Calculated properties

formula & space group & theory & mean atomic volume [A^3/atom] & expt. \\
\hline
GeN$_{4}$Si$_{2}$ & Fd$\bar{3}$m, No. 227 & r2SCAN meta-GGA & 8.8 & - \\
Ca$_{4}$OPSb & I4mm, No. 107 & MACE-MPA-0 (machine-learned potential) & 24.5 & - \\
CsKAgBiI4Br2 & I-4m2 & PET-OMAD-S (machine-learned potential) & 39.5 & - \\
As$_{4}$Cd$_{2}$GeSi & I$\bar{4}$, No. 82 & DFT (PBEsol) & 24.3 & - \\
YNbO$_{4}$ (yttrium niobate) & P2/c, No. 13 & MACE-MPA-0 (machine-learned potential) & 12.7 & YNbO4 (C2/c): volume 12.36 Å³/atom (diffraction) \\
CaCdI4 & P2/m & PBE+D3(BJ) & 37.3 & - \\
AgNaSc$_{2}$SeTe$_{3}$ & P4/mmm, No. 123 & r2SCAN meta-GGA & 25.4 & - \\
Ga$_{3}$InSb$_{4}$ & Amm2, No. 38 & PBE+D3(BJ) & 30.8 & - \\
Ba$_{3}$SiO$_{5}$ (tribarium silicate) & I4/mcm, No. 140 & DFT (PBE) & 17.2 & volume 16.62 Å³/atom (diffraction) \\
Pt$_{2}$Si (diplatinum silicide) & P$\bar{6}$2m, No. 189 & DFT (PBEsol) & 14.4 & Pt2Si (I4/mmm): volume 15.49 Å³/atom (diffraction) \\
W4S3O5 & Cm & PBE+D3(BJ) & 14.5 & - \\
trigonal BaSi2 & P-3m1 & DFT (PBEsol) & 24.6 & volume 25.20 Å³/atom (diffraction) \\